[DFT-PBEsol] Lu-Fe-Zn compound Lu4FeZn3 (P4/mmm, #123), with the lattice vectors of Sc4FeZn3: second-order elastic constant C33 = 155.9 GPa, second-order elastic constant C44 = 71.42 GPa, Hill-averaged Poisson ratio = 0.331, polycrystalline P-wave velocity = 4.096 km s⁻¹, polycrystalline transverse sound velocity = 2.059 km s⁻¹, Debye temperature (elastic) = 267.0 K
[optB88-vdW] Co-Ag compound CoAg3 (Pm-3m, #221) (remark: doubtful): mean magnitude of the group velocity on the Fermi surface = 1.884 10⁵ m/s, near-E_F spin polarization = -77.91 %
[PET-OMat-S (machine-learned potential)] Ga-Cu-Ag compound GaCu2Ag (P4/mmm, #123), with the lattice vectors of AuCu2Ag: second-order elastic constant C44 = 51.39 GPa, Hill-averaged Poisson ratio = 0.375, polycrystalline P-wave velocity = 3.712 km s⁻¹, polycrystalline transverse sound velocity = 1.662 km s⁻¹, Debye temperature (elastic) = 227.2 K
[DFT-PBEsol] AgSn2Se3 (C2/m), C2/m order: electronic density of states near the Fermi level (within about 0.4 eV) = 0.351 states/eV per atom, relative energy vs. Immm ordering = 2.624 meV per atom
[PET-MAD-S 1.6+D3(BJ) (machine-learned potential)] ZrS3 (P21/m), +4.5% shear strain between [001] and [010]: energy relative to the unstrained structure = 2.745 meV per atom, σ_shear = 0.916 GPa
[TASK] indium gallium aluminum phosphide (In2Ga2Al3P7) (R3m, #160): photon energy at which the absorption coefficient reaches 10 μm⁻¹ = 3.440 eV, reflectance R at λ = 589 nm = 23.81 %, 589 nm refractive index = 2.906, k (589 nm) = 0.002, 193 nm refractive index = 2.234, k (193 nm) = 2.740
[DFT-r2SCAN] iridium ruthenium oxide (IrRuO3) (Pm-3m, #221): atomic volume = 11.7 A^3/atom
[DD-RSH-CAM] C5H5Cl3Ti (P2_1/m, #11), at p = 1.5 GPa: calculated energy gap = 5.36 eV
[DFT-HSE06] MgZnGa (I4mm): calculated energy gap = 0.00 eV
[DFT-PBEsol] Ti-Pt-Li compound TiPt3Li2 (Cmmm, #65): Debye temperature (elastic) = 309.8 K
[rev-vdW-DF2] InAl5N5Sb (P3m1, #156): E_form = -1.21 eV/atom
[r2SCAN+D3(BJ)] C4H3N3 (Pc, #7), under uniaxial strain of +1.5% in the [001] direction (remark: doubtful): electron band mass = 3.37 m0
[SevenNet-l3i5 (machine-learned potential)] palladium platinum cadmium sulfide (Pd2PtCd2S8) (C2/m, #12): E_form = -0.27 eV/atom
[DFT-HSE06] Sc-Co-Ni-Zn compound Sc4Co2NiZn (R-3m, #166), under uniaxial strain of +1.5% in the [1-100] direction: calculated energy gap = 0.00 eV
[LAK] Mg-Au-Ga compound MgAu2Ga (Fm-3m, #225): electronic density of states near the Fermi level (within about 0.2 eV) = 0.277 states/eV per atom, mean magnitude of the group velocity on the Fermi surface = 11.60 10⁵ m/s
[DFT (LDA)] magnesium cadmium zinc selenide (Mg3Cd2Zn3Se8) (Cm, #8), at p = 12 GPa: directional harmonic mean hole mass ⟨1/m_h*⟩⁻¹ = 0.386 m0
[evGW0@PBEsol] Li8Se3SO16 (P2): calculated direct band gap = 7.769 eV, median of the optical transition energies = 14.74 eV
[LDA (VWN)] beryllium selenide (BeSe) (P-3m1, #164): calculated energy gap = 2.78 eV [experiment: BeSe (F-43m): band gap = 4.0 eV]
[rev-vdW-DF2] lead metagermanate (PbGeO3) (Pmmn, #59): atomic volume = 14.4 A^3/atom [experiment: PbGeO3 (R-3): volume = 17.08 Å³/atom (293 K, diffraction)]
[optB88-vdW] copper tungsten sulfide (CuWS4) (P2/c, #13), at p = 2 GPa: calculated energy gap = 0.00 eV
[SevenNet-l3i5 (machine-learned potential)] niobium telluride (Nb5Te4) (I4/m, #87), shear strain of +2.25% between the [001] and [100] directions: energy relative to the unstrained structure = 1.625 meV per atom, σ_shear = 1.036 GPa
[DFT-PBEsol] AuNi2IO6 (R3), on the lattice of AgNi2IO6 (remark: doubtful: the cells may be in different spin or electronic states, so their differences needn't come from the stated change): highest spin magnetic moment among all atomic sites = 1.346 μ_B
[DFT-r2SCAN] Ba-Sr-Ni-Sn compound BaSrNi2Sn2 (Cm, #8) (remark: doubtful): shortest center-to-vertex distance in the Ba coordination polyhedron = 2.975 angstrom, longest Ba bond length in the first coordination shell = 2.975 angstrom
[DFT-r2SCAN] Pb6S2SeTe3 (C2/m, #12), (001) biaxial strain, ε = +0.75%: median of the optical transition energies = 2.607 eV, energy relative to the unstrained structure = 0.741 meV per atom, mean in-plane stress (negative in compression) = 0.516 GPa
[DFT-r2SCAN] Al5InP2As4 (P3m1, #156), under uniaxial strain of +1% in the [1-100] direction: electron band mass = 0.34 m0
[DFT-PBEsol] ScNi3Si2 (P6/mmm): electronic density of states near the Fermi level (within about 0.2 eV) = 0.797 states/eV per atom
[optB88-vdW] IrRuNi4Al6 (I4mm): electronic density of states near the Fermi level (within about 0.4 eV) = 0.408 states/eV per atom
[PET-OMat-S (machine-learned potential)] NbW2Ge2Si4 (Fmm2, #42), under uniaxial strain of -2.25% in the [010] direction: energy relative to the unstrained structure = 8.954 meV per atom, uniaxial tensile stress (negative in compression) = -8.927 GPa
[DFT-r2SCAN] Hf4CN (I-4m2, #119): electronic density of states near the Fermi level (within about 0.2 eV) = 0.359 states/eV per atom
[MACE-MPA-0 (machine-learned potential)] W3NbSi8 (Cmmm) (remark: without LO-TO splitting): highest phonon wavenumber at q = 0 (without LO–TO splitting) = 405 cm^-1
[DFT-HSE06] barium bismuth tantalum oxide (Ba2BiTaO6) (C2/m, #12), (010) biaxial strain, ε = +1.5%: calculated energy gap = 3.50 eV [experiment: Ba2BiTaO6 (R-3): band gap = 3.2 eV (film, 40 nm, optical absorption)]
[MACE-MPA-0+D3(BJ) (machine-learned potential)] YSbCu2Te4 (P2/m, #10): E_form = -0.41 eV/atom